Within PBEsol, Heusler Co$_2$MnGe (at 8 GPa) is found to have an atomic volume of 10.9 A^3/atom.
Within PET-MAD-S 1.6 (machine-learned potential), AlGa (P-3m1) (+1.2% biaxial strain in the (0001) plane) is found to have an atomic volume of 16.8 A^3/atom.
Experiment gives unstrained Nb2LaCsO7 (P4/mmm) a volume of 15.49 Å³/atom (296 K, diffraction). Dion–Jacobson layered perovskite Nb$_2$LaCsO$_7$ (+2.25% uniaxial strain along [001]) was studied in PBEsol, where its atomic volume equals 15.6 A^3/atom.
Within PET-OMat-S (machine-learned potential), Ti$_2$SrBaO$_6$ (P4/mmm) (+2.4% biaxial strain in the (110) plane) is found to have an atomic volume of 13.1 A^3/atom.
In experiments on ZrC (Fm-3m), the volume is 12.98 Å³/atom (298 K, diffraction). Within PET-OMat-S (machine-learned potential), zinc-blende ZrC is found to have an atomic volume of 16.5 A^3/atom.
PdNiAg2 (Pmmm) (+1.6% biaxial strain in the (010) plane) was studied in PBEsol, where its atomic volume equals 14.7 A^3/atom.
ScY (P-6m2) (+0.75% uniaxial strain along [0001]) was studied in PET-MAD-S 1.6 (machine-learned potential), where its atomic volume equals 29.4 A^3/atom.
AlB$_7$N$_8$ (P-6m2) was studied in r2SCAN+D3(BJ), where its atomic volume equals 9.8 A^3/atom.
Within PET-MAD-S 1.6 (machine-learned potential), In$_5$P$_2$As$_3$ (Imm2) (+1% biaxial strain in the (010) plane) is found to have an atomic volume of 27.6 A^3/atom.
Within BLYP, CuCo (P6$_3$/mmc) is found to have an atomic volume of 11.8 A^3/atom.
Within PBEsol, Li2BaMgAsPO8 (P3) is found to have an atomic volume of 11.6 A^3/atom.
Within PET-OMat-S (machine-learned potential), Sn$_3$GeO$_8$ (C2/m) (+3% biaxial strain in the (010) plane) is found to have an atomic volume of 12.4 A^3/atom.
As measured, NbLiO3 (R3c) has a volume of 10.62 Å³/atom (293 K, diffraction). Within PBEsol, NbLiO$_3$ (P2$_1$/c) is found to have an atomic volume of 12.0 A^3/atom.
Within PBE+D3(BJ), PtSeTe (P3m1) (-1% uniaxial strain along [1-100]) is found to have an atomic volume of 21.7 A^3/atom.
GaTlF$_4$ (I-4m2) was studied in revPBE, where its atomic volume equals 20.7 A^3/atom.
HfSiC$_2$ (P6$_3$mc) (-2.25% biaxial strain in the (0001) plane) was studied in PET-OMAD-S (machine-learned potential), where its atomic volume equals 12.7 A^3/atom.
When NiWO4 (P2/c) is measured, the volume is 10.65 Å³/atom (diffraction). Within r2SCAN, NiWO4 (P2/c) (spins ferromagnetic) is found to have an atomic volume of 10.6 A^3/atom.
Within r2SCAN, CsCl-type CsBr (Pm-3m) is found to have an atomic volume of 40.5 A^3/atom.
Within PBE+D3, AlBP$_2$ (P3m1) is found to have an atomic volume of 15.9 A^3/atom.
ordered Ga0.5Al0.25In0.25As0.75Sb0.25 (Pmm2) (ε_biax = -3% in the (010) plane) was studied in MACE-MPA-0 (machine-learned potential), where its atomic volume equals 25.4 A^3/atom.
Within MACE-MPA-0 (machine-learned potential), AlNi$_2$Sb (P4mm) (-3% biaxial strain in the (100) plane) is found to have an atomic volume of 14.8 A^3/atom.
In the lab, CuTi (P4/nmm) shows a volume of 14.22 Å³/atom (diffraction). Within PBE, gamma-CuTi is found to have an atomic volume of 14.4 A^3/atom.
In$_2$PCl (P-6m2) was studied in LDA, where its atomic volume equals 30.6 A^3/atom.
Within PBEsol, SnGeSeTe (Pmm2) (+1.5% biaxial strain in the (001) plane) is found to have an atomic volume of 27.8 A^3/atom.
In experiments on unstrained GaInO3 (P63/mmc), the volume is 11.42 Å³/atom (diffraction). Within PET-MAD-S 1.6 (machine-learned potential), GaInO$_3$ (R-3) (+2.4% biaxial strain in the (0001) plane) is found to have an atomic volume of 11.4 A^3/atom.
When unstrained PtSe2 (P-3m1) is measured, the volume is 20.18 Å³/atom (diffraction). CdI2-type PtSe$_2$ (+0.8% biaxial strain in the (0001) plane) was studied in optB88-vdW (remark: doubtful: it relaxed to a cell whose proportions differ from the given one's by over 8%), where its atomic volume equals 22.1 A^3/atom.
WSiC$_2$ (P3m1) was studied in MACE-MPA-0 (machine-learned potential), where its atomic volume equals 11.4 A^3/atom.
In the lab, InAs (F-43m) shows a volume of 27.79 Å³/atom (diffraction). rock-salt InAs was studied in WC, where its atomic volume equals 22.7 A^3/atom.
When unstrained TiSi2 (Fddd) is measured, the volume is 14.14 Å³/atom (diffraction). Within r2SCAN, C54 TiSi2 (Fddd) (+1.5% biaxial strain in the (010) plane) is found to have an atomic volume of 14.4 A^3/atom.
Within PBEsol, TaVO$_4$ (I4$_1$md) (-2% biaxial strain in the (001) plane) is found to have an atomic volume of 10.6 A^3/atom.
Within PBEsol, Cr2VAs2I2 (C2/m) (+1.6% uniaxial strain along [001]) is found to have an atomic volume of 22.6 A^3/atom.
Within PBE, WTa$_3$Si$_8$ (Immm) is found to have an atomic volume of 14.5 A^3/atom.